Computed values

According to PET-MAD-S 1.6+D3(BJ) (machine-learned potential), K2TaNbO6 (Fm-3m) has an atomic volume of 12.7 A^3/atom.
At the PBE+U level, K2CdFeF6 (P4/mmm, no. 123) shows an atomic volume of 16.4 A^3/atom.
According to CHGNet 0.3.0 (machine-learned potential), SnGe9 (Imm2, no. 44) (+1.5% uniaxial strain along [100]) has an atomic volume of 25.1 A^3/atom.
At the DFT (PBEsol) level, Cd2MnS3 (Imm2, no. 44) shows an atomic volume of 23.3 A^3/atom.
At the SevenNet-l3i5 (machine-learned potential) level, RuCoNi2 (C2/m, no. 12) shows an atomic volume of 11.6 A^3/atom.
At the DFT (PBEsol) level, As2CoNiO6 (P4mm, no. 99) shows an atomic volume of 10.5 A^3/atom.
At the DFT (PBEsol) level, Co2Pt3Si10 (I4/mmm) shows an atomic volume of 14.4 A^3/atom.
At the PET-OMAD-S (machine-learned potential) level, InAl4GaN6 (P3m1) shows an atomic volume of 11.4 A^3/atom.
At the vdW-DF-C09 level, InBNSb (Pmm2) shows an atomic volume of 18.3 A^3/atom.
At the DFT (PBEsol) level, Sc3Ga2N5 (I4/mmm) shows an atomic volume of 10.6 A^3/atom.
At the DFT (PBE) level, GaAlBi2 (P3m1, no. 156) (-2.4% uniaxial strain along [0001]) shows an atomic volume of 33.4 A^3/atom.
At the Tersoff (force field) level, Ge3Si11 (R3m, no. 160) shows an atomic volume of 20.6 A^3/atom.
At the DFT (PBEsol) level, A-type yttrium oxide (P-3m1, no. 164) shows an atomic volume of 13.2 A^3/atom. Experiment gives Y2O3 (Ia-3) a volume of 14.89 Å³/atom (diffraction).
At the DFT (PBEsol) level, LiAg7 (Fm-3m, no. 225) shows an atomic volume of 16.6 A^3/atom.
At the DFT (PBE) level, GeSn5N8 (R-3m) shows an atomic volume of 13.1 A^3/atom.
According to DFT (PBEsol), Cu2InGaO4 (P-3m1, no. 164) (+0.5% uniaxial strain along [0001]) has an atomic volume of 12.3 A^3/atom.
According to SCAN, wurtzite SiGe (+3% biaxial strain in the (0001) plane) has an atomic volume of 22.2 A^3/atom.
According to RPBE, Mo2SiGe3 (Amm2, no. 38) has an atomic volume of 15.4 A^3/atom.
At the PET-OMat-S (machine-learned potential) level, zinc selenide (P63mc, no. 186) shows an atomic volume of 23.6 A^3/atom. When ZnSe (F-43m) is measured, the volume is 22.76 Å³/atom (diffraction).
According to DFT (PBEsol), Pt3CoSi4 (Pm, no. 6) has an atomic volume of 14.0 A^3/atom.
At the DFT (PBE) level, TiCu (P-6m2, no. 187) shows an atomic volume of 14.5 A^3/atom. Experimentally, TiCu (P4/mmm) has a volume of 14.08 Å³/atom (diffraction).
According to r2SCAN meta-GGA, rock-salt InSb (Fm-3m) (-1% uniaxial strain along [111]) has an atomic volume of 28.2 A^3/atom. As measured, unstrained InSb (F-43m) has a volume of 33.85 Å³/atom (diffraction).
At the DFT (PBEsol) level, TaNb4C5 (C2/m, no. 12) shows an atomic volume of 11.0 A^3/atom.
According to DFT (PBEsol), KMgP (P4/nmm, no. 129) has an atomic volume of 24.5 A^3/atom.